{"compound": "Cr1 Fe3 P4", "space_group": "Pm, monoclinic", "method": "hybrid DFT (HSE06)", "computed band gap [eV]": 0.00}
{"compound": "LaFe2Al9", "space_group": "P6/mmm", "method": "DFT (r2SCAN)", "11 component of the elastic stiffness tensor in Voigt notation [GPa]": 157, "12 component of the elastic stiffness tensor in Voigt notation [GPa]": 70.9, "13 component of the elastic stiffness tensor in Voigt notation [GPa]": 55.6, "33 component of the elastic stiffness tensor in Voigt notation [GPa]": 156, "44 component of the elastic stiffness tensor in Voigt notation [GPa]": 80.1}
{"compound": "Al1 Cu1 Mg1", "space_group": "Amm2, orthorhombic", "method": "DFT (r2SCAN)", "copper 3d density of states at the Fermi energy per eV per copper atom": 0.059, "aluminum 3p density of states at the Fermi energy per eV per aluminum atom": 0.28}
{"compound": "Ge4 Pt3 Rh1 Y2", "space_group": "P-4m2, tetragonal", "method": "DFT (r2SCAN)", "real part ε1 of the complex permittivity for 633 nm light": -4.1, "imaginary part of the dielectric constant at a wavelength of 633 nm": 17}
{"compound": "Ba2 Ga1 Pd1 Zn6", "space_group": "R-3m, rhombohedral", "method": "DFT (r2SCAN)", "mean Bader atomic volume of barium [Å^3]": 29.1, "mean Bader atomic volume of palladium [Å^3]": 23.5, "mean Bader atomic volume of zinc [Å^3]": 19.4, "mean Bader atomic volume of gallium [Å^3]": 25.0}
{"compound": "manganese phosphorus trisulfide", "space_group": "P-31m, trigonal", "experiment": "MnPS3 (C2/m): optical gap 2.94 eV (with localised transitions between d levels at lower energies, at 5 K)", "method": "hybrid DFT (HSE06)", "computed min. direct gap [eV]": 2.94}
{"compound": "Ni3 Si5 Tb2", "space_group": "Ibam, orthorhombic", "method": "DFT (r2SCAN)", "44 component of the elastic stiffness tensor in Voigt notation [GPa]": 99.9, "55 component of the elastic stiffness tensor in Voigt notation [GPa]": 87.9, "66 component of the elastic stiffness tensor in Voigt notation [GPa]": 109}
{"compound": "Eu2UF8", "space_group": "I4/mmm", "method": "r²SCAN+U", "magnetization [T]": 1.00, "DOS spin polarization at EF [%]": 100}
{"compound": "C14H16N2O3", "space_group": "P-1", "method": "r²SCAN+rVV10", "minimum C–H interatomic distance [angstrom]": 1.08, "minimum C–O interatomic distance [angstrom]": 1.22, "minimum C–N interatomic distance [angstrom]": 1.32, "nearest-neighbour C–C distance [angstrom]": 1.37, "nearest-neighbour N–N distance [angstrom]": 1.37}
{"compound": "Nd1 Pt1 Si1", "space_group": "I4_1md, tetragonal", "method": "DFT (r2SCAN)", "reflectivity at 450 nm [%]": 34, "reflectivity at 550 nm [%]": 49, "reflectivity at 633 nm [%]": 54, "reflectivity at 650 nm [%]": 54}
{"compound": "Y3MgZn4", "space_group": "R-3m", "method": "DFT (r2SCAN)", "L* value": 77, "a*": 2, "CIELAB yellow-blue coordinate b*": -1, "chroma C*": 2}
{"compound": "F6 K2 O3 Ta2", "space_group": "Pnma, orthorhombic", "method": "hybrid DFT (HSE06)", "computed band gap [eV]": 5.62}